| Crystal | Symmetry | System | Functional | Remark | Result | experimental value |
|---|---|---|---|---|---|---|
| BaRhO6I | P312, No. 149 | neutral helium interstitial (He_i), 27-atom cell, from the pure elements | PET-OMat-S (machine-learned potential) | - | formation energy 0.28 eV | - |
| Mg2Ga5 | I4/mmm, No. 139 | neutral gallium vacancy (VGa) (8-fold site), 28-atom cell | r2SCAN+SOC | - | density of states within about 0.4 eV of the Fermi level 0.287 states/eV per atom | - |
| NiPtBi2 | P-3m1 | (11-20) surface, 6.4 Å film | N12 | doubtful | density of states within about 0.2 eV of the Fermi level 0.678 states/eV per atom | - |
| Ta5W4Pd | P4/mmm, No. 123 | (101)-oriented surface, 12.7 Å film | r2SCAN+SOC | doubtful: it includes the strain energy of another functional's geometry | surface energy 3.35 J/m² | - |
| SrGeSe3 | C2/m | (001) surface, 9.4 Å film | MS-B86bl | - | ionization potential 5.11 eV | - |
| CuHf2Bi3 | P-4m2, No. 115 | zinc atom occupying a copper lattice site (ZnCu), 1 in 4 | r2SCAN | - | substitution energy -0.42 eV | - |
| In3GaAl3As7 | Imm2, No. 44 | neutral aluminum vacancy (VAl) (site 3 of 3), 28-atom cell, from the pure elements | HSE06 | doubtful: it includes the strain energy of another functional's geometry | formation energy 4.65 eV | - |
| Ta2RuPt | I4/mmm | Fe substituting for Ru, 1 in 8 | PBEsol | - | density of states within about 0.4 eV of the Fermi level 0.742 states/eV per atom | - |
| PtTeCl2 | P-1, No. 2 | atomically thin sheet, 4 layers | rev-vdW-DF2 | - | mean electron effective mass 0.74 electron masses | - |
| LaPt6Ge3Si | P-6m2, No. 187 | gold atom occupying a platinum lattice site (AuPt) (11-fold site), 1 in 18 | HSE06 | - | substitution energy 1.50 eV | - |
| NiVO4 | Imma, No. 74 | titanium atom occupying a vanadium lattice site (Ti_V), 1 in 6 | PBEsol | doubtful: the cell isn't fully relaxed | substitution energy -1.17 eV | - |
| Sr3MgY3S8 | R-3m, No. 166 | neutral strontium vacancy (VSr), 30-atom cell | r2SCAN | - | mean outward shift of the defect site's first shell of neighbours 0.075 Å; largest shift of a host atom 0.126 Å | - |
| Mo3Pt5 | Cmmm, No. 65 | - | PBEsol | - | density of states within about 0.4 eV of the Fermi level 1.039 states/eV per atom | - |
| PdNi2Si4 | R-3m | - | HSE06 | - | density of states within about 0.2 eV of the Fermi level 0.216 states/eV per atom | - |
| BiSb3V4O16 | P2, No. 3 | - | MACE-MPA-0 (machine-learned potential) | - | volume 13.9 Å³ per atom | - |
| IrGaGe2 | Cmcm, No. 63 | - | BLYP | - | density of states within about 0.2 eV of the Fermi level 0.212 states/eV per atom | - |
| wolframite-type nickel(II) molybdate | - | chromium atom occupying a nickel lattice site (CrNi), 1 in 4 | r2SCAN | not the ground state | calculated widest gap near the Fermi level 1.075 eV; calculated gap between filled and empty levels 0.000 eV | undoped NiMoO4 (P2/c): band gap = 1.7 eV (polycrystal, 295 K, optical reflectance edge) |
| Na4CdAs2 | R-3m, No. 166 | neutral sodium vacancy (VNa) (9-fold site), 28-atom cell | optPBE-vdW | doubtful | net spin moment of the cell 0.257 μB; largest spin moment on one atom 0.029 μB | - |
| Ta6Nb5 | C2/m | (001) surface, 6.2 Å film | r2SCAN | - | density of states within about 0.2 eV of the Fermi level 1.051 states/eV per atom | - |
| Pt2Si3 | P63/mmc, No. 194 | - | LDA (VWN) | - | density of states within about 0.4 eV of the Fermi level 0.292 states/eV per atom | - |
| molybdenum hemicarbide | R-3m, No. 166 | (11-20)-oriented surface, 10.4 Å film | HSE06 | - | work function 3.98 eV | Mo2C (phase not stated): work function = 4.74 eV |
| indium antimony telluride | Immm, No. 71 | (100)-oriented surface, 8.6 Å film | LDA | doubtful: it includes the strain energy of another functional's geometry | surface energy 0.51 J/m² | - |
| La3BiSe2 | P-3m1 | (10-10) surface, 11.4 Å film | r2SCAN+D3(BJ)-ATM | - | work function 2.93 eV | - |
| Ru4Zn2GaGe | P4/mmm, No. 123 | neutral germanium on the ruthenium site (GeRu), 32-atom cell, from the pure elements | r2SCAN | - | formation energy 0.72 eV | - |